DFT results

With r2SCAN+rVV10, we obtain for NbReS₃Se [#156] a calculated band gap of 0.0 eV.
With DFT (r2SCAN), we obtain for AlMnNiRh [#47] a bulk modulus B0 of 179 GPa.
With HSE06+BSE, we obtain for SO2 [P21] (at 1 GPa) an EB of the lowest-lying direct exciton of 3.395 eV and a first bright exciton energy EX of 1.439 eV.
With DFT (r2SCAN), we obtain for inverse perovskite GeOSr₃ [#62] (-2.4% uniaxial strain along [010]) a lattice constant a of 7.191 Å, a unit cell dimension b of 9.883 Å, a c of 7.187 Å, a density of 4.571 g/cm³, an average distance from each atom to its closest neighbor of 2.669 Å and a shortest Sr nearest-neighbour distance of 2.512 Å. When GeOSr3 (Pnma) is measured, a = 7.15, b = 10.1, c = 7.13 Å (X-ray diffraction, on the paper's own axes).
With r2SCAN+rVV10, we obtain for MnN₂Se₂ [#164] (-3% biaxial strain in the (0001) plane) a cell volume per atom of 20 Å³/atom.
Calculations on BaO₅Ti₂ [#62] with DFT (PBEsol) yield an orientationally averaged effective hole mass (harmonic average) of 9.218 m_0.
With DFT (PBEsol), we obtain for Co₆Ta₇ μ phase a mean density of states in a window of roughly ±0.4 eV centred on EF of 1.043 states/eV per atom.
Calculations on ZrAu2Al [P63/mmc] with DFT (LDA) yield a formation enthalpy of -0.6 eV atom⁻¹.
Calculations on Ga₂V [#180] with HSE12 yield a calculated band gap of 0.0 eV.
With hybrid DFT (HSE06), we obtain for CoRu₅Sn₆ [#12] (-2.4% biaxial strain in the (001) plane) (remark: doubtful: the reference from which the result counts may be unsound) an energy difference ΔE with respect to the unstrained lattice of -4.163 meV per atom.
Calculations on Au₈Li [#139] with r2SCAN+rVV10 yield a calculated band gap of 0.0 eV.
With rev-vdW-DF2, we obtain for Ge₂Se₆Te [#12] (-0.8% biaxial strain in the (010) plane) a calculated band gap of 0.0 eV.